- Al2 Ga1 N3 (P-3m1): PBE0@PBE calculated band gap 4.92 eV; vs lab value: Al2 Ga1 N3 (alloy, P63mc): band gap 4.87 eV (film, optical transmittance and reflectance)
- marcasite-type osmium diphosphide (Pnnm): GW (G₀W₀@PBEsol) calculated smallest direct gap 1.143 eV